Simulation summary

zinc blende AlP in F$\bar{4}$3m by GFN1-xTB (tight binding) → volume 21.5 Å³ per atom
rock salt CdSe by GGA-PBEsol → volume 22.4 Å³ per atom [experiment: CdSe (P63mc): volume 28.05 Å³/atom (diffraction)]
BaSi in Cmcm by GGA-PBE → volume 31.5 Å³ per atom [experiment: volume 30.97 Å³/atom (diffraction)]
NiTiGe half-Heusler by rSCAN → volume 14.7 Å³ per atom
orthorhombic OsB2 in Pmmn, -1.2% biaxial strain in the (010) plane by GGA-PBEsol → volume 8.9 Å³ per atom [experiment: unstrained OsB2 (Pmmn): volume 9.18 Å³/atom (diffraction)]
zinc blende InP, under 1.5 GPa pressure by Vashishta (force field) → volume 24.8 Å³ per atom [experiment: InP (F-43m) at ambient pressure: volume 25.41 Å³/atom (diffraction)]
AlBP$_{2}$ in P$\bar{4}$m2, uniaxial strain ε = +1% along [100] by GGA-PBEsol → volume 15.8 Å³ per atom
Li$_{2}$O in Fm$\bar{3}$m by GGA-PBE → volume 8.3 Å³ per atom [experiment: volume 8.22 Å³/atom (diffraction)]
zinc blende CdTe, +1.5% equibiaxial strain in (001) by PET-OMAD-S (machine-learned potential) → volume 34.6 Å³ per atom [experiment: unstrained CdTe (F-43m): volume 34.01 Å³/atom (diffraction)]
Al$_{3}$NiCoPt in P4mm by SevenNet-0 (machine-learned potential) → volume 12.8 Å³ per atom
fluorite-type CoSi$_{2}$ in Fm$\bar{3}$m, uniaxial strain ε = -0.75% along [001] by GFN1-xTB (tight binding) → volume 13.7 Å³ per atom [experiment: unstrained CoSi2 (Fm-3m): volume 12.87 Å³/atom (diffraction)]
Mg$_{2}$CaAs$_{2}$ in P$\bar{3}$m1 by WC → volume 23.1 Å³ per atom [experiment: volume 23.26 Å³/atom (diffraction)]
AlGaPSb in Pmm2, uniaxial strain ε = -3.6% along [010] by GGA-PBEsol → volume 23.8 Å³ per atom
KNaTe in P4/nmm by DFT-LDA → volume 32.2 Å³ per atom [experiment: KNaTe (Pnma): volume 33.78 Å³/atom (diffraction)]
CsCl-type PdMg in Pm$\bar{3}$m, +2% equibiaxial strain in (001) by PET-OMAD-S (machine-learned potential) → volume 15.6 Å³ per atom [experiment: unstrained PdMg (Pm-3m): volume 15.19 Å³/atom (diffraction)]
TaTiW2 in P4/mmm by vdW-DF-cx → volume 16.2 Å³ per atom
CdTi$_{2}$ in I4/mmm, +1.6% equibiaxial strain in (001) by GGA-PBEsol → volume 17.9 Å³ per atom [experiment: unstrained CdTi2 (I4/mmm): volume 18.36 Å³/atom (diffraction)]
half-Heusler MgPtSb in F-43m by GGA-PBEsol → volume 20.6 Å³ per atom
wurtzite SiGe in P63mc by SevenNet-l3i5 (machine-learned potential) → volume 21.9 Å³ per atom
Cu$_{2}$AgPt in I$\bar{4}$m2 by GGA-PBEsol → volume 13.7 Å³ per atom
Al$_{2}$AgCuS$_{4}$ in I$\bar{4}$ by PET-OMAD-S (machine-learned potential) → volume 19.3 Å³ per atom
α-Ti in P63/mmc, -0.8% biaxial strain in the (0001) plane by GFN1-xTB (tight binding) → volume 18.1 Å³ per atom [experiment: unstrained Ti (P63/mmc): volume 17.64 Å³/atom (diffraction)]
rhombohedral KNbO3 in R3m, -0.5% uniaxial strain along [0001] by GGA-PBE → volume 13.3 Å³ per atom [experiment: unstrained KNbO3 (P4mm): volume 12.98 Å³/atom (diffraction)]
zinc-blende ZnS in F-43m, +2% biaxial strain in the (001) plane by GGA-PBEsol → volume 19.4 Å³ per atom [experiment: unstrained ZnS (F-43m): volume 20.51 Å³/atom (diffraction)]
Pb$_{2}$AgLa in P4/nmm by optB88-vdW → volume 29.0 Å³ per atom
AlRu$_{2}$Nb in Fm$\bar{3}$m, under 6 GPa pressure by DFT-LDA → volume 13.8 Å³ per atom [experiment: AlRu2Nb (Fm-3m) at ambient pressure: volume 14.43 Å³/atom (diffraction)]
wurtzite GaN in P6$_{3}$mc, -0.8% equibiaxial strain in (11$\bar{2}$0) by PBE+D3 → volume 11.4 Å³ per atom [experiment: unstrained GaN (P63mc): volume 11.52 Å³/atom (diffraction)]
CaF2-type NiSi$_{2}$ by vdW-DF → volume 14.3 Å³ per atom [experiment: volume 13.17 Å³/atom (diffraction)]
AlBN2 in P-4m2, -2% biaxial strain in the (110) plane by PET-OMAD-S (machine-learned potential) → volume 7.9 Å³ per atom
rock salt CaS in Fm$\bar{3}$m, -0.75% equibiaxial strain in (001) by GGA-PBE → volume 23.2 Å³ per atom [experiment: unstrained CaS (Fm-3m): volume 23.03 Å³/atom (diffraction)]
wakefieldite (VYO$_{4}$) by PW91 → volume 13.6 Å³ per atom [experiment: volume 13.28 Å³/atom (diffraction)]
Ru$_{3}$LaB$_{2}$ in P6/mmm by GGA-PBEsol → volume 13.3 Å³ per atom [experiment: volume 13.63 Å³/atom (diffraction)]